DFT results

r²SCAN+rVV10 run on ThSnOS₂ (Cmcm, #63) finished: average volume per atom = 20.1 Å3/atom
r2SCAN run on Pd2ZnAs (Cmcm) finished: modulus of rigidity (G) = 37 GPa, elastic modulus = 103 GPa
r2SCAN run on mercury cobalt oxide HgCo₂O₄ (Fd3̄m, #227) finished: magnetization M = 0.00 Bohr magnetons per atom
r²SCAN+rVV10 run on rubidium iron telluride RbFe₂Te₃ (Cmcm, #63) finished: magnetization M = 0.00 Bohr magnetons per atom
r2SCAN run on Cs2NaAlSb2 (Ibam) finished: average volume per atom = 37.5 Å3/atom
r²SCAN0 run on lutetium scandium fluoride LuScF₆ (Fm3̄m, #225) finished: average volume per atom = 17.7 Å3/atom
r2SCAN run on silver bismuth chloride Ag₃BiCl₆ (C2/m, #12) finished: formation energy from the elements = -0.82 eV per atom
r2SCAN run on Hf2Ta4B13 (Cmmm), no spin finished: formation energy from the elements = -0.68 eV per atom
r2SCAN run on rubidium gold selenide RbAuSe (Pmma, #51) finished: formation energy from the elements = -0.85 eV per atom
r2SCAN run on scandium cobalt carbide Sc₃CoC₄ (Immm, #71) finished: modulus of rigidity (G) = 131.9 GPa, elastic modulus = 322 GPa
DD-r²SCANH run on Ca(BH₄)₂ (C2, #5) finished: calculated bandgap energy = 8.37 eV
PBEsol run on rhombohedral GeTe finished: calculated bandgap energy = 0.40 eV; vs experimental value: band gap = 0.6 eV (distorted rock salt)
r²SCAN+D4 run on N₂H₂O₇Br₂ (C2, #5), no spin finished: average volume per atom = 16.8 Å3/atom
PBE run on intermetallic Os₄RhIr₄ (I4/mmm, #139) finished: average volume per atom = 14.4 Å3/atom
PBE run on BeB4 (Pnma) finished: formation energy from the elements = 0.10 eV per atom; vs experimental value: BeB4 (phase not stated): formation enthalpy = -20.8 kcal/mol (298 K)
r2SCAN run on Sr2Pd3Si (R-3m) finished: magnetization M = 0.00 Bohr magnetons per atom